Within SevenNet-0 (machine-learned potential), Cr2N3V in P-6m2 is found to have an elastic stiffness constant C44 of 89.91 GPa, an isotropic Poisson ratio (VRH) of 0.368, a vL (polycrystal) of 8.783 km s⁻¹, a vt (polycrystal) of 4.014 km s⁻¹ and a θD^el of 660.8 K. HgSSeZn in R3m (-2% uniaxial strain along [11-20]) was studied in MACE-MPA-0 (machine-learned potential), where its strain energy Es equals 1.692 meV atom⁻¹ and its tension-positive uniaxial stress equals -1.075 GPa. Ca2H6Os in Fm-3m was studied in PBEsol, where its ρ_calc equals 5.011 g/cm^3, its avg. NN distance rNN equals 1.901 Å, its a-axis lattice constant equals 7.156 Å and its average nearest-neighbor distance at the 12-coordinate Ca site equals 2.531 Å. Within PBEsol, AlN2Ti in P4/mmm is found to have an elastic stiffness constant C13 of 155.6 GPa, an elastic stiffness constant C33 of 467.3 GPa and an elastic stiffness constant C44 of 194.0 GPa. rock-salt molybdenum mononitride was studied in LAK, where its electronic density of states near the Fermi level (within about 0.2 eV) equals 0.815 states/eV per atom and its mean Fermi velocity ⟨vF⟩ equals 6.072 10⁵ m/s. Within PBE, a 2D sheet of MoReS2Se2 (+1% biaxial strain in its plane) is found to have an electronic density of states near the Fermi level (within about 0.2 eV) of 0.556 states/eV per atom, a strain energy Es of 1.604 meV atom⁻¹ and an avg. in-plane σ2D (tension > 0) of 0.914 N/m. Within PBEsol, AuMn2NiSb2 in R3m (at 2 GPa) is found to have an electronic density of states near the Fermi level (within about 0.2 eV) of 0.304 states/eV per atom, a degree of spin polarisation around EF of 16.56 % and a largest single-site spin moment (m_max) of 3.829 Bohr magnetons. Co3PtRh in R3m was studied in MACE-MPA-0 (machine-learned potential), where its K0 equals 212 GPa. Within PET-OMat-S (machine-learned potential), N7Nb2Ti5 in C2/m is found to have a lowest ω_opt(Γ) (< 0 if imaginary) of 121.6 cm^-1. CSi7 in Amm2 (-1.2% biaxial strain in the (001) plane) was studied in GFN1-xTB (tight binding), where its electronic density of states near the Fermi level (within about 0.2 eV) equals 0.131 states/eV per atom, its strain energy Es equals 2.406 meV atom⁻¹ and its average in-plane stress (tensile positive) equals -1.733 GPa. AlLaSe8Ta2 in C2 was studied in PBE (remark: doubtful: the gap is so narrow that the bands may be inverted), where its hole effective mass (harmonic mean over directions) equals 0.280 m_0. Within PET-OMAD-S (machine-learned potential), Au2BiSn in P-6m2 is found to have a lowest ω_opt(Γ) (< 0 if imaginary) of 55.11 cm^-1. Within BLYP, O5SbTa in Pm (remark: doubtful: it includes the strain energy of another functional's geometry) is found to have an enthalpy of formation of -1.89 eV/atom. Within LDA, GaIn3Se3Te in P3m1 (remark: doubtful: it includes the strain energy of another functional's geometry) is found to have an enthalpy of formation of -0.39 eV/atom. Within PBEsol, N3Sc2Y in P-3m1 (-2% biaxial strain in the (10-10) plane) is found to have an electronic density of states near the Fermi level (within about 0.2 eV) of 0.034 states/eV per atom, a strain energy Es of 14.23 meV atom⁻¹ and an average in-plane stress (tensile positive) of -9.439 GPa. Within PBE, titanium dioxide(B) in C2/m (+1.2% uniaxial strain along [001]) is found to have an a-axis lattice constant of 12.26 Å, a b of 3.751 Å, a c-axis lattice parameter of 6.705 Å, a ρ_calc of 3.607 g/cm^3, an avg. NN distance rNN of 1.864 Å and a shortest Ti–X distance (X in the first shell) of 1.780 Å. In experiments on TiO2 (C2/m), a = 12.197, b = 3.754, c = 6.535 Å (on the paper's own axes). In experiments on unstrained TiO2 (TiO2(B), monoclinic, C2/m), the density is 3.73 g/cm³. zirconium silicate in P2 was studied in PBEsol, where its average nearest-neighbor distance at the 4-coordinate Zr site equals 1.948 Å. Fe2CoPt5Ni2 in P4mm was studied in EAM (force field), where its Hill shear modulus equals 57.08 GPa, its polycrystalline Young's modulus (Hill) equals 157.4 GPa, its elastic stiffness constant C11 equals 316.9 GPa, its elastic stiffness constant C12 equals 154.4 GPa, its elastic stiffness constant C13 equals 198.2 GPa and its elastic stiffness constant C33 equals 226.2 GPa. Within PET-OMat-S (machine-learned potential), Cl2Na2Ni3P2 in C2/c is found to have an enthalpy of formation of -0.58 eV/atom. MoCo in P-6m2 (on the lattice of MoRu) was studied in r2SCAN, where its computed energy band gap equals 0.00 eV. CoNi3Si4 in R3 (+1% uniaxial strain along [0001]) was studied in LDA, where its computed energy band gap equals 0.00 eV. gamma-platinum dibismuthide (-1.5% biaxial strain in the (0001) plane) was studied in r2SCAN (remark: doubtful), where its strain energy Es equals 3.693 meV atom⁻¹. Within PBEsol, Al3Cu3Ir2 in P-6m2 is found to have an electronic density of states near the Fermi level (within about 0.2 eV) of 0.400 states/eV per atom. SnS2 in Fd-3m was studied in r2SCAN, where its a-axis lattice constant equals 10.44 Å, its ρ_calc equals 4.274 g/cm^3 and its avg. NN distance rNN equals 2.578 Å. Experimentally, SnS2 (hexagonal, P-3m1) has a density of 4.5 g/cm³. Within LDA, AlGaSb2 in P3m1 (+1.5% uniaxial strain along [1-100]) is found to have a lowest ω_opt(Γ) (< 0 if imaginary) of 39.67 cm^-1. CdCoTi2O6 in Pmc21 was studied in r2SCAN, where its net magnetization equals 0.30 Bohr magnetons per atom. Within PET-OMat-S+D3(BJ) (machine-learned potential), C2SiTi in P3m1 is found to have a Hill shear modulus of 61.61 GPa, a polycrystalline Young's modulus (Hill) of 166.2 GPa, an elastic stiffness constant C11 of 334.8 GPa, an elastic stiffness constant C12 of 112.0 GPa, an elastic stiffness constant C13 of 97.22 GPa and an elastic stiffness constant C33 of 363.8 GPa. InSb3SeTe5 in Pm was studied in LDA, where its enthalpy of formation equals -0.18 eV/atom. Within SevenNet-0 (machine-learned potential), FeNiTi2O6 in R3 is found to have a volume of 10.6 A^3/atom. tungsten trisulfide in P4/ncc was studied in LAK, where its computed energy band gap equals 1.18 eV. Within PBE, mixed-valence perovskite AuBr3Cs (remark: without LO-TO splitting) is found to have a highest phonon wavenumber at q = 0 (without LO–TO splitting) of 230 cm^-1. Within PET-OMat-S (machine-learned potential), CoNiPd2 in Cmmm is found to have a K0 of 151 GPa.